Simulation summary

[rev-vdW-DF2] WMoS₄ in P6̄m2, No. 187, +1.5% (0001) biaxial strain: energy relative to the unstrained cell = 6.852 meV/atom, mean in-plane stress, positive in tension = 3.999 GPa
[HSE06] AuCaBi in F4̄3m, No. 216: density of states within about 0.2 eV of the Fermi level = 0.073 states/eV per atom
[PET-OMat-S (machine-learned potential)] Ga4NP2As in R3m (remark: without LO-TO splitting): highest zone-center phonon = 552 cm-1
[BEEF-vdW] Au2CdSnS3Te in Cm: density of states within about 0.2 eV of the Fermi level = 0.099 states/eV per atom
[HSE06] Cd₃HgTe₄ in R3m, No. 160, +2.25% [11̄00] uniaxial strain, lateral dimensions fixed: mean distance to the nearest neighbour = 2.859 Å, shortest distance from Te to its first shell of neighbours = 2.858 Å, longest distance from Te to its first shell of neighbours = 2.874 Å
[HISS] Cd₂Zn₃STe₄ in R3m, No. 160: calculated band gap = 1.40 eV
[PBEsol] InAl₅N₆ in P31m, No. 157: calculated band gap = 3.01 eV
[r2SCAN+rVV10] Hf₂RhCu₃ in P4mm, No. 99: density of states within about 0.2 eV of the Fermi level = 0.460 states/eV per atom
[PBEsol] ScPtPd₂ in P4/mmm, No. 123 (remark: without LO-TO splitting): highest zone-center phonon = 222 cm-1
[SevenNet-0 (machine-learned potential)] Nb₂CuC in R3̄m, No. 166: bulk modulus = 137 GPa
[PBEsol] Ra2AsPH2 in Pm (remark: doubtful): mean electronic relative permittivity = 7.362, long-wavelength refractive index (mean over directions) = 2.713
[r²SCAN] CuHg₂GaTe₄ in I4̄2m, No. 121: lattice constant a = 6.255 Å, lattice constant c = 12.76 Å, density = 6.952 g/cm³, mean distance to the nearest neighbour = 2.663 Å, mean distance from Te to its 4 nearest neighbours = 2.730 Å
[r2SCAN+D3(BJ)] Cs2AuBr in R-3m: calculated band gap = 3.21 eV
[PBEsol] ZrMoSi in Pnma, No. 62: bulk modulus = 191 GPa
[LDA] Nb₅Cu in P4/mmm, No. 123: density of states within about 0.2 eV of the Fermi level = 0.963 states/eV per atom
[r²SCAN] Rh₂Ru in Immm, No. 71: volume = 13.7 Å³/atom
[B1WC] Ag₂ZnSiTe₄ in I4̄, No. 82: volume = 28.8 Å³/atom
[SCAN+rVV10] LaPdSb in F-43m: volume = 25.8 Å³/atom
[r2SCAN+D3(BJ)] Ge₃S₃SeTe₂ in P31m, No. 157: density = 5.152 g/cm³, mean distance to the nearest neighbour = 2.520 Å, lattice constant a = 6.165 Å, lattice constant c = 6.346 Å, mean distance from the Ge site to its 6 nearest neighbours = 2.576 Å
[PBEsol+D3(BJ)] MgHg₅S₂Te₄ in P3m1, No. 156 (remark: doubtful: it includes the strain energy of another functional's geometry): formation energy = -0.17 eV/atom
[rMS-RPBEl] La₂W₄SiGe₃C₂ in I4mm, No. 107, +1.6% [110] uniaxial strain, lateral dimensions fixed: density of states within about 0.4 eV of the Fermi level = 0.452 states/eV per atom
[PBEsol+D3] Cs₂GeCl₅Br in I4mm, No. 107 (remark: without LO-TO splitting): highest zone-center phonon = 295 cm-1
[HSE06] Cd₂ZnSeSTe in Imm2, No. 44: calculated band gap = 1.43 eV
[MACE-MPA-0 (machine-learned potential)] CuHg₂AlTe₄ in I4̄2m, No. 121: shear modulus (Hill average) = 15.39 GPa, Young's modulus (Hill average) = 40.90 GPa, elastic constant C11 = 51.71 GPa, elastic constant C12 = 32.95 GPa, elastic constant C13 = 34.23 GPa, elastic constant C33 = 52.97 GPa
[PBE0] In4AlGaP2As4 in Cm, -0.75% biaxial strain in the (001) plane (remark: doubtful: the k-mesh, or the interpolation on it, may be too coarse): calculated band gap = 1.65 eV
[PBEsol] NiAs-type MgTe in P6₃/mmc, No. 194, +3% [11̄00]/[112̄0] shear strain: energy relative to the unstrained cell = 1.592 meV/atom, shear stress = 0.659 GPa
[HSE06] SiGeC₂ in Ama2, No. 40: volume = 14.1 Å³/atom
[PBEsol] Ba₂SrAu₃O₆ in C2/m, No. 12: density of states within about 0.4 eV of the Fermi level = 1.075 states/eV per atom, shear modulus (Hill average) = 12.10 GPa, Young's modulus (Hill average) = 33.82 GPa, highest zone-centre vibration of the computed cell = 672.4 cm⁻¹, energy of mixing from BaAuO2 and SrAuO2 in the R-3m structure = 1.410 meV/atom, Poisson's ratio (Hill average) = 0.398
[r²SCAN] Sr₃Ga₄ in Immm, No. 71: lowest optical phonon at the zone centre (negative if imaginary) = 60.23 cm⁻¹
[HSE06] Sc₂GeS in R3̄m, No. 166: calculated band gap = 0.00 eV
[HSEsol] Sc₃GaN in Pm3̄m, No. 221: calculated band gap = 0.00 eV
[r²SCAN] CaV₂O₄ in Fd3̄m, No. 227: largest spin moment on one atom = 1.667 μB [measured: CaV2O4 (low-temperature monoclinic distorted CaFe2O4 type, P21/c): ordered moment = 1.3 μB (single crystal, for V, 4.2 K, zero-field 51V NMR)]